Computed values

crystal & space group & case & measured & theory & remark & result \\
\hline
potassium cobalt fluoride (KCoF₃) & P4/mmm & uniaxially strained by +1.6% along [110], zero transverse strain & unstrained KCoF3 (P4/mmm): ordered moment = 3.33 μB (powder, for Co, neutron diffraction) & DFT-PBEsol & - & largest spin moment on one atom 2.525 μB; uniaxial stress, positive in tension 2.010 GPa \\
hafnium titanium tantalum oxide (HfTiTa₂O₈) & C222 & - & - & DFT-PBEsol & - & largest spin moment on one atom 0.683 μB \\
calcium titanium vanadium oxide (Ca₂TiVO₆) & P4/mmm & - & - & hybrid DFT (HSE06) & doubtful & largest spin moment on one atom 0.783 μB \\
CdNi2Br6 & - & sheet, +2% uniaxial strain in its plane, at right angles to a shortest lattice vector, other dimensions held & - & DFT-PBEsol & - & largest spin moment on one atom 1.343 μB; energy relative to the unstrained cell 1.818 meV/atom; uniaxial stress, positive in tension 0.819 N/m \\